Computed values

## HgZn₄Se₂Te₃ (R3m), +2.4% uniaxial strain along [11-20]
DFT-r2SCAN results
calculated smallest direct gap: 0.168 eV

## ZrTi₂O₆ (Cm), at 2.5 GPa
DD-RSH-CAM results
calculated smallest direct gap: 5.949 eV

## Hf₅ZrO₆ (P6̄)
HISS results
remark: doubtful
calculated smallest direct gap: 0.305 eV

## Rb₂AuF (R3̄m)
r2SCAN+D4 results
calculated smallest direct gap: 2.962 eV

## ScCd₃AlO₆ (R3m)
DFT-PBEsol results
calculated smallest direct gap: 0.747 eV

## brookite (TiO₂)
vdW-DF3-opt1 results
calculated smallest direct gap: 2.345 eV
expt.: band gap = 3.12 eV (brookite)

## RbLi₂SbBr₆ (R3̄), +0.8% biaxial strain in the (0001) plane
DFT-HSE06 results
calculated smallest direct gap: 3.719 eV
energy relative to the unstrained cell: 0.434 meV/atom
mean in-plane stress, positive in tension: 0.244 GPa

## AlHfTaO6 (P42nm)
DFT-HSE06 results
calculated smallest direct gap: 4.485 eV

## AlSiP (P3m1)
RS-DDH results
calculated smallest direct gap: 2.535 eV

## Ga₂BiPO₈ (Cmmm)
revPBE0 results
calculated smallest direct gap: 2.020 eV

## Cs₂HfBr₆ (R3̄m)
DFT-HSE06 results
calculated smallest direct gap: 4.434 eV

## NaRhS₂ (P3̄m1)
DFT-r2SCAN results
calculated smallest direct gap: 1.365 eV

## Hf₂TiTe₃H₆ (Cm)
DFT-r2SCAN results
remark: doubtful: the gap is so narrow that the bands may be crossed or inverted
calculated smallest direct gap: 0.573 eV

## Ga₃AlP₃Sb (Cm)
DD-r2SCANH results
calculated smallest direct gap: 1.553 eV

## NiAs-type MgTe (P6₃/mmc), +1.5% shear strain between [1-100] and [11-20]
DSH results
calculated smallest direct gap: 2.884 eV
expt.: unstrained MgTe (zincblende, F-43m): band gap = 3.4 eV (direct, low temperature)

## Sb2S2Se (R-3m), at 1 GPa
r2SCANh results
calculated smallest direct gap: 0.998 eV
expt.: Sb2S2Se (alloy, Pnma): band gap = 1.42 eV (film, optical transmission)

## Bi2O2Se (I4/mmm)
DFT-HSE06 results
calculated smallest direct gap: 2.142 eV

## MgIn2SnN4 (I-42m)
DFT-HSE06 results
calculated smallest direct gap: 1.345 eV
hole mass (harmonic mean over directions): 0.319 m_e
shear modulus (Hill average): 62.70 GPa
Young's modulus (Hill average): 163.6 GPa
elastic constant C11: 183.8 GPa
elastic constant C12: 114.9 GPa

## Mg₂Cd₃SSe₄ (R3m)
r2SCAN0 results
calculated smallest direct gap: 2.973 eV

## CsMg₂Zn₂As₃ (Pmmm)
HSEsol results
calculated smallest direct gap: 1.394 eV

## orthorhombic SnS (Pnma), -2.4% biaxial strain in the (010) plane
DFT-PBEsol results
remark: doubtful: it relaxed to a cell whose proportions differ from the given one's by over 8%
calculated smallest direct gap: 0.569 eV
expt.: unstrained SnS (orthorhombic layered Pmcn, Pnma): smallest direct gap = 1.29 eV (300 K, polarised photoluminescence)

## gamma-InSe (R3m)
r2SCAN+D4 results
calculated smallest direct gap: 0.834 eV
expt.: smallest direct gap = 1.35 eV (rhombohedral)

## AlSc₂In₃N₆ (P3m1)
DFT-HSE06 results
calculated smallest direct gap: 2.855 eV

## La₂AlGaO₆ (R3̄)
LDA+U results
calculated smallest direct gap: 4.286 eV

## Pb2AlTaO6 (P4/mmm)
r2SCANh results
calculated smallest direct gap: 2.555 eV

## TiSi₂C₃ (P3m1)
evGW0@r2SCAN results
calculated smallest direct gap: 2.056 eV

## InGaS3 (Cmc21), +1.5% biaxial strain in the (010) plane
HSE06+D3 results
calculated smallest direct gap: 2.774 eV
energy relative to the unstrained cell: 4.115 meV/atom
mean in-plane stress, positive in tension: 1.973 GPa
expt.: unstrained InGaS3 (P61): band gap = 2.73 eV (imaging spectroscopic ellipsometry)

## Ga₂S₃ (R3̄c)
evGW@r2SCAN results
calculated smallest direct gap: 2.012 eV
expt.: Ga2S3 (Cc): band gap = 3.2 eV

## Ba₂TiPdO₆ (Fm3̄m), on the lattice of Ba2ZrPdO6
TPSSh results
calculated smallest direct gap: 1.316 eV

## AgPbCl₃ (Pm)
optB86b-vdW results
calculated smallest direct gap: 2.842 eV

## InAl₃Ga₂N₆ (Cm), -3% biaxial strain in the (001) plane
HSEsol results
calculated smallest direct gap: 3.844 eV

## alpha-MoO₃
DFT-HSE06 results
calculated smallest direct gap: 0.982 eV
expt.: MoO3 (orthorhombic alpha-MoO3, Pnma): smallest direct gap = 3.2 eV (nanostructure, diffuse reflectance spectroscopy)